Computed values

formula  symmetry  theory  remark  volume per atom [Å^3/atom]  experimental value
AsSbS3  C2/m  LDA  -  21.3  -
KNa2SbS4  I-42m  PET-OMat-S (machine-learned potential)  -  26.1  -
PtS2  P-3m1  MACE-MPA-0+D3(BJ) (machine-learned potential)  doubtful: it relaxed to a cell whose proportions differ from the given one's by over 8%  18.3  volume = 18.26 Å³/atom (diffraction)
hexagonal MoP  -  GGA-PBE  -  14.6  volume = 14.35 Å³/atom (diffraction)
Si3Ge5  P-43m  PET-OMat-S (machine-learned potential)  -  22.4  -
TiZrN2  P4/mmm  GGA-PBEsol  -  10.7  -
Sc6AlIn3N10  Amm2  PET-OMat-S (machine-learned potential)  -  11.8  -
TiTaGe2Si2  F222  GGA-PBEsol  -  14.9  -